Computed values

Ag<sub>2</sub>KAsO<sub>4</sub> in I-42m, tetragonal (+1.5% [110] uniaxial strain) was studied in vdW-DF-C09, where its computed band gap equals 0.15 eV.
SnTi<sub>2</sub>PbO<sub>6</sub> in R32, rhombohedral was studied in DFT-PBE, where its volume equals 12.4 Å³ per atom.
Within DFT-PBE, Zr<sub>3</sub>HfO<sub>8</sub> in C222, orthorhombic (biaxial ε<sub>∥</sub> = +3%, (100) plane) is found to have an electron effective mass of 0.70 electron masses.
Within DFT-PBEsol, Al<sub>3</sub>Ga<sub>2</sub>InN<sub>6</sub> in Cm, monoclinic (-0.5% [001] uniaxial strain) is found to have a computed smallest direct gap of 2.011 eV.
Within PBE+D3(BJ), ZrWS<sub>4</sub> in P-6m2, hexagonal (biaxial ε<sub>∥</sub> = +1.5%, (0001) plane) is found to have a computed band gap of 0.00 eV.
Sn3SiO8 in Cmmm (at 20 GPa) was studied in DFT-r2SCAN, where its hole mass (harmonic mean over directions) equals 1.442 m_e.
AgCo<sub>9</sub> in Amm2, orthorhombic was studied in r2SCAN+rVV10 (remark: doubtful: it includes the strain energy of another functional's geometry), where its formation energy equals 0.14 eV per atom.
Within CHGNet 0.3.0 (machine-learned potential), NbZrMoHfO<sub>8</sub> in P2, monoclinic (remark: without LO-TO splitting) is found to have a highest zone-center phonon of 727 cm⁻¹.
ZnO in F-43m (+1.5% biaxial strain in the (111) plane) was studied in DFT (LDA) (remark: without LO-TO splitting), where its highest zone-center phonon equals 389 cm⁻¹. When unstrained ZnO (P63mc) is measured, the highest zone-centre phonon is 551.7 cm⁻¹ (single crystal, 10 K, inelastic neutron scattering).
Within DFT-PBEsol, a nanosheet of MgP<sub>2</sub>TiS<sub>6</sub> (remark: not the ground state) is found to have a magnetic moment of 0.17 μB per atom.
Within DFT-PBEsol, indium nitride in F-43m, cubic is found to have a volume of 15.5 Å³ per atom. Experimentally, InN (P63mc) has a volume of 15.39 Å³/atom (diffraction).
W<sub>2</sub>CoMnO<sub>8</sub> in P2, monoclinic was studied in DFT-PBEsol, where its volume equals 10.8 Å³ per atom.
TaBa<sub>2</sub>ScO<sub>6</sub> in Pmm2, orthorhombic was studied in r2SCAN+rVV10 (remark: doubtful: it includes the strain energy of another functional's geometry), where its formation energy equals -3.55 eV per atom.
niobium diantimonide in C2/m, monoclinic (biaxial ε<sub>∥</sub> = -0.8%, (010) plane) was studied in MACE-MPA-0 (machine-learned potential), where its volume equals 22.6 Å³ per atom. Experiment gives unstrained NbSb2 (C2/m) a volume of 22.35 Å³/atom (diffraction).
Within DFT-PBEsol, InCd<sub>3</sub> in Immm, orthorhombic (+1.6% [100] uniaxial strain) is found to have a lattice constant a of 2.972 Å, a lattice constant b of 5.533 Å, a lattice constant c of 11.04 Å, a density of 8.270 g/cm³, a mean distance to the nearest neighbour of 2.972 Å and a shortest distance from In to its first shell of neighbours of 2.972 Å.
Bi<sub>2</sub>Mg<sub>2</sub>Ba in P-3m1, trigonal was studied in PET-OMat-S (machine-learned potential), where its volume equals 35.2 Å³ per atom. When it is measured, the volume is 33.63 Å³/atom (diffraction).
Within PBE+U, Sc<sub>2</sub>FeLaO<sub>6</sub> in I-42m, tetragonal (remark: not the ground state) is found to have a largest spin moment on one atom of 4.149 μB.
ZrHfC<sub>2</sub>O<sub>8</sub> in I-4m2, tetragonal was studied in SevenNet-0 (machine-learned potential), where its volume equals 9.7 Å³ per atom.
Au2PCl in R3m was studied in DFT-PBEsol, where its volume equals 21.8 Å³ per atom.
Pd2CuBi in P-6m2 was studied in PET-MAD-S 1.6 (machine-learned potential), where its volume equals 19.1 Å³ per atom.
SrC<sub>2</sub>N<sub>2</sub>S<sub>2</sub> in C2/c, monoclinic (uniaxial [010] strain of -2.4%, laterally clamped) was studied in DFT-PBEsol, where its mean distance to the nearest neighbour equals 1.518 Å, its shortest distance from C to its first shell of neighbours equals 1.188 Å and its longest distance from C to its first shell of neighbours equals 1.188 Å.
Si<sub>4</sub>C<sub>3</sub>Ge in Amm2, orthorhombic (uniaxial [001] strain of +2%, laterally clamped) was studied in PET-OMat-S (machine-learned potential), where its energy relative to the unstrained cell equals 4.205 meV/atom and its uniaxial stress, positive in tension equals 5.181 GPa.
A sheet of AgBiCl4 (+1% uniaxial strain along a shortest lattice vector) was studied in DFT (LDA) (remark: doubtful), where its hole mass (harmonic mean over directions) equals 1.276 m_e.
Within DFT-PBEsol, FePd<sub>2</sub>LiO<sub>4</sub> in C2/m, monoclinic (biaxial ε<sub>∥</sub> = +3%, (010) plane) is found to have a magnetic moment of 0.27 μB per atom.